DFT (PBEsol) predicts that MgAgAs (F-43m) has a bulk modulus of 69 GPa.

r2SCAN meta-GGA gives ZnAu2O4 (C2/m) a bulk modulus of 153 GPa.

Meep, on r2SCAN with the gap of G₀W₀@r2SCAN gives CdZn2TeIBr3 (Imm2) (gap: G0W0, wavelength: 193, period: 100, width: 30, height: 150) a wire-grid extinction ratio at 193 nm of 34.8 dB and a wire-grid transmittance at 193 nm of 24 %.

AMSET (on r2SCAN's bands) gives Hf2ZrO3N2 (Cmcm) (wavelength: 248, thickness: 2000, diameter: 50, bias: 3, gap: HSE06, bands: semilocal) a mobility of electrons in the photodiode of 61.7 cm²/(V s) and a mobility of holes in the photodiode of 45.4 cm²/(V s).

r2SCAN meta-GGA gives Ca2TaNbO4F2 (Ima2) a bulk modulus of 136 GPa.

Boltzmann equation in PET-MAD, on a structure that the potential relaxed and DFT didn't gives CsK2ScTe3 (C2/m) (temperature: 300) a mean lattice thermal conductivity at 300 K by the Boltzmann equation in a learned potential of 0.30 W/(m K), a lattice thermal conductivity in its best direction at 300 K by the Boltzmann equation in a learned potential of 0.38 W/(m K), a lattice thermal conductivity in its worst direction at 300 K by the Boltzmann equation in a learned potential of 0.22 W/(m K), a ratio of the best direction's lattice thermal conductivity to the worst's at 300 K by the Boltzmann equation in a learned potential of 1.74, a mean lattice thermal conductivity with one isotope of each element at 300 K by the Boltzmann equation in a learned potential of 0.30 W/(m K) and a mean width of the phonons, as a share of their frequency, at 300 K by the Boltzmann equation in a learned potential of 6.44 %.

HSE06 hybrid DFT gives La2BiTh2SbO2NH (Pmm2) a magnetic moment of 0.00 μB/atom.

Eliashberg theory (on r2SCAN's linear response, with PBEsol's spin-orbit correction) predicts that Hf2Nb5Tc (Pmm2) (spin-orbit: if heavy) has a superconducting temperature by isotropic Eliashberg theory of 8.8 K, a superconducting temperature by anisotropic Eliashberg theory in r2SCAN, with any correction for spin-orbit coupling of 9.5 K, an electron-phonon coupling λ of 0.96, a logarithmic mean energy of the phonons that couple in r2SCAN, with any correction for spin-orbit coupling of 13.9 meV, a Sommerfeld coefficient γ in r2SCAN, with any correction for spin-orbit coupling of 39.26 mJ/(mol K²) and a London penetration depth without defects in r2SCAN, with any correction for spin-orbit coupling of 54 nm.

r2SCAN+rVV10 predicts that V2Se (P4/nmm) has a mean ε2 of the transitions between bands from 800 to 2500 nm of 43.0, a mean absorption of a small sphere in water from 700 to 1350 nm of 4.6 μm² per μm³ and a mean absorption of a small sphere in water from 400 to 700 nm of 11.9 μm² per μm³.

HSE06 hybrid DFT predicts that CsRb4SnP3 (P21/c) has a calculated least direct gap of 1.63 eV.

r2SCAN+rVV10 gives BiSbPo (P3m1) a volume of 34.5 Å³/atom.

QSGW predicts that GaSb-I has a least direct gap by QSGW of 0.99 eV. In experiments on GaSb (F-43m), the band gap is 0.8 eV (80 K, optical absorption edge).

r2SCAN+rVV10 gives YBiO4 (P2/c) a formation energy of -2.28 eV/atom.

r2SCAN+rVV10 predicts that In3TaS2 (R3m) has a density of 7.33 g/cm³, an energy above competing phases of 16 meV/atom, a cohesive energy of 4.40 eV/atom and a states at Fermi level of 0.31 per eV per atom.

Eliashberg theory (on r2SCAN's linear response, with PBEsol's spin-orbit correction) predicts that Ba2PbBi2 (Immm) (spin-orbit: if heavy) has a superconducting temperature by isotropic Eliashberg theory of 1.5 K, a superconducting temperature by anisotropic Eliashberg theory in r2SCAN, with any correction for spin-orbit coupling of 1.5 K, an electron-phonon coupling λ of 0.68, a logarithmic mean energy of the phonons that couple in r2SCAN, with any correction for spin-orbit coupling of 5.6 meV, a Sommerfeld coefficient γ in r2SCAN, with any correction for spin-orbit coupling of 8.00 mJ/(mol K²) and a London penetration depth without defects in r2SCAN, with any correction for spin-orbit coupling of 94 nm.

Meep, on r2SCAN gives A15 Ta3Sn a contrast of the mask's dense lines of 94.0 % and a mask's difference in best focus between two pitches of 6.9 nm.